## Si₂CGe (Cm)
GGA-PBEsol results
average volume per atom: 14.8 Å^3/atom

## TiNbCo4 (F-43m), Mo substituting for Nb, 1 in 4
GGA-PBE results
remark: doubtful
cell spin magnetic moment: 6.019 μB

## NbSiAs, (100) thin film, approximately 10 Å thick, with Ge on the outermost As sites
r²SCAN results
work function φ: 4.52 eV

## InGa₂Sb₃Te₉, 2D slab
PET-OMat-S (machine-learned potential) results
remark: doubtful: the cell and its end members may not have kept one structure
mixing energy relative to isostructural InSbTe₃ and GaSbTe₃ sheets: 0.679 meV atom⁻¹

## TiMo2 (Fmmm)
r²SCAN results
mean density of states in a window of roughly ±0.4 eV centred on E_F: 0.933 states/eV per atom

## V2SeS (Pmmn), (100) surface, 6.4 Å film
SevenNet-0 (machine-learned potential) results
surface energy γ: 0.75 J/m²

## W₃MoSe₄Te₄ (Pmm2), substitutional arsenic on the tellurium site (next to 1 Mo and 2 W), 1 in every 8 substituted
PBE+D3(BJ) results
substitution energy: 0.69 eV

## HfTiN (Pmn21)
PET-OMAD-S (machine-learned potential) results
average volume per atom: 13.5 Å^3/atom

## AlTaO4 (C2/m), (110) surface, 7.2 Å film
GGA-PBE results
mean nearest-neighbour (NN) spacing: 1.802 Å
slab thickness between the outermost nuclei: 6.429 Å
minimum atomic pair distance r_min: 1.735 Å

## hexagonal zinc telluride(11-20) surface (P6₃mc), t_film = 6.4 Å
GGA-PBEsol results
surface energy γ: 0.31 J/m²
expt.: ZnTe (F-43m): surface energy = 0.56 J/m² ((110) face, fracture energy, fracture experiments)

## Si₅GeN₈ (I-4), substitutional indium on the silicon site (site 2 of 2), In doping level: 20%
HSEsol results
calculated max. energy gap near E_F: 3.125 eV
calculated energy gap between occupied and unoccupied states: 0.000 eV
cell spin magnetic moment: 1 μB
max. atomic spin moment m_s: 0.118 μB

## Nb₈C₃N₃ (C222)
PET-OMAD-S (machine-learned potential) results
K_0: 253 GPa

## PbSn₂C₃ (P3m1)
GGA-PBEsol results
a-axis length: 3.606 Å
lattice parameter c: 8.839 Å

## SnSi₂Ge₃ (Cmc2₁)
GFN1-xTB (tight binding) results
G_VRH: 33.55 GPa
Young's modulus (Voigt–Reuss–Hill average): 87.70 GPa
maximum zone-centre phonon frequency ω_max of the modelled cell: 352.6 cm⁻¹
enthalpy of mixing ΔH_mix from the P63mc end members SiGe and SnGe: -45.87 meV atom⁻¹
Poisson's ratio (Hill): 0.307
empirically estimated Vickers hardness: 5.066 GPa

## Mn₂CoNiP₂ (P2₁/m), substitutional iron on the manganese site (site 1 of 2), Fe doping level: 12.5%
GGA-PBEsol results
mean density of states in a window of roughly ±0.4 eV centred on E_F: 0.611 states/eV per atom
spin polarization P close to the Fermi level: -43.32 %
cell spin magnetic moment: 19.26 μB
max. atomic spin moment m_s: 2.397 μB

## Co3NiSi8 (Pm-3m), neutral Co vacancy, 24-atom cell
LDA results
mean density of states in a window of roughly ±0.4 eV centred on E_F: 0.262 states/eV per atom

## Y₂CH₂ (P-3m1)
r²SCAN results
a-axis length: 3.665 Å
lattice parameter c: 6.001 Å
expt.: a = 3.656, c = 5.997 Å (diffraction)

## Zn₅S₃Se₂(11-20) surface (R3m), t_film = 3.9 Å
RPBE results
electron affinity χ: 2.71 eV

## ZrTa₂C₃ (P2₁/m)
PET-OMat-S (machine-learned potential) results
average volume per atom: 11.7 Å^3/atom

## CdZn₂Te₃ (P3m1), substitutional gold on the zinc site (site 1 of 2), 1 in every 8 substituted
r²SCAN+rVV10 results
substitution energy: 1.58 eV

## palladium ditelluride (Pa-3)
GGA-PBE results
a-axis length: 6.678 Å

## InGa₄AlN₆ (P3m1), neutral gallium monovacancy (site 2 of 4), 36-atom simulation cell, with respect to the elemental phases
SevenNet-0 (machine-learned potential) results
E_form: 7.08 eV

## α-gallium mononitride, substitutional zinc on the gallium site, Zn doping level: 5.56%
GGA-PBE results
remark: doubtful
cell spin magnetic moment: 0.315 μB
max. atomic spin moment m_s: 0.034 μB

## Y₄MgZnSe₈ (F-43m)
GGA-PBEsol results
average volume per atom: 26.8 Å^3/atom